Experiment gives Sc (Fm-3m) a volume of 23.41 Å³/atom (diffraction). r2SCAN meta-GGA gives fcc scandium a volume of 25 Å3/atom. When GaCo (Pm-3m) is measured, the volume is 11.98 Å³/atom (diffraction). PET-OMat-S (machine-learned potential) predicts that GaCo (space group R-3m) has a volume of 13 Å3/atom. SevenNet-0 (machine-learned potential) predicts that Ti4CaSrSn2O12 (space group I4/mmm) has a volume of 12 Å3/atom. Stillinger-Weber (force field) gives ZnCdS2 (space group P-4m2) (-0.5% (110) biaxial strain) a volume of 22 Å3/atom. In the lab, LaFeO3 (Pnma) shows a volume of 12.11 Å³/atom (diffraction). r2SCAN meta-GGA predicts that LaFeO3 (lanthanum ferrite) (space group R3m) has a volume of 12 Å3/atom. DFT-LDA predicts that Ga2AlLaO6 (space group R3) has a volume of 11 Å3/atom. r2SCAN meta-GGA gives CuPt-type GaInAs2 a volume of 26 Å3/atom. Experimentally, GaAs (F-43m) has a volume of 22.59 Å³/atom (diffraction). DFT-LDA predicts that wurtzite gallium arsenide (space group P6_3mc) has a volume of 22 Å3/atom. DFT (PBE) gives TaInSn2O6 (space group P4/mmm) a volume of 14 Å3/atom. WC predicts that B2NAs (space group P-4m2) has a volume of 10 Å3/atom. rev-vdW-DF2 predicts that W2Se3Te (space group P3m1) ([11-20] axis strained uniaxially by -3%) has a volume of 21 Å3/atom. As measured, Sn2NaAs2 (R-3m) at ambient pressure has a volume of 25.55 Å³/atom (diffraction). PET-OMAD-S (machine-learned potential) gives Sn2NaAs2 (space group R-3m) (at 1 GPa) a volume of 25 Å3/atom. DFT (PBEsol) predicts that AlInTa4C2 (space group P-6m2) has a volume of 15 Å3/atom. PBE+U gives Sr3VCr2O9 (space group P63/mmc) a volume of 12 Å3/atom. DFT (PBEsol) gives CuAu-ordered GaInSb2 a volume of 31 Å3/atom. DFT (PBEsol) predicts that VWO4 (space group I-4m2) has a volume of 10 Å3/atom. DFT (PBEsol) gives In2GeSiO7 (space group Cm) (-3% uniaxial strain along [100]) a volume of 12 Å3/atom. Experimentally, As (R-3m) has a volume of 21.53 Å³/atom (diffraction). PET-OMat-S (machine-learned potential) gives gray As (space group R-3m) a volume of 23 Å3/atom. rigid-ion Morse (force field) predicts that Fe2Ba3O6 (space group I4/mmm) has a volume of 16 Å3/atom. DFT (PBEsol) gives Pb2CGe (space group Cm) (-2% biaxial strain in the (100) plane) a volume of 23 Å3/atom. DFT-LDA gives Sn2PdCu3Ag2 (space group Pm) a volume of 15 Å3/atom. PBE+D3(BJ) predicts that ZnCdP2S6 (space group C2) has a volume of 20 Å3/atom. SevenNet-0 (machine-learned potential) predicts that VTaO4 (space group Cmc21) (at 10 GPa) has a volume of 12 Å3/atom. PBE+D3(BJ) gives SnW3S5Se3 (space group P3m1) ([11-20] axis strained uniaxially by -1.5%) a volume of 19 Å3/atom. As measured, TaSiAs (P4/nmm) has a volume of 16.03 Å³/atom (diffraction). DFT (PBEsol) predicts that TaSiAs (space group P4/nmm) has a volume of 16 Å3/atom. PET-OMat-S (machine-learned potential) predicts that Al3P3As8 (space group P-6) has a volume of 26 Å3/atom. DFT-LDA gives Na2BiAsSnS6 (space group P3) a volume of 22 Å3/atom. DFT (PBEsol) predicts that Ni11PdFe2Mn2 (space group Amm2) (+1% (100) biaxial strain) has a volume of 11 Å3/atom. DFT (PBE) gives Na6GeS (space group P-6m2) (at 4 GPa) a volume of 22 Å3/atom. PBE+D3(BJ) predicts that PtSnSe4 (space group P-3m1) has a volume of 23 Å3/atom. Experiment gives unstrained InAg3 (Pm-3m) a volume of 17.79 Å³/atom (diffraction). SevenNet-l3i5 (machine-learned potential) gives L12 InAg3 (+1% (110) biaxial strain) a volume of 19 Å3/atom. Measurements on PbTiO3 (P4mm) find a volume of 12.66 Å³/atom (90 K, diffraction). DFT (PBE) predicts that cubic perovskite PTO has a volume of 12 Å3/atom.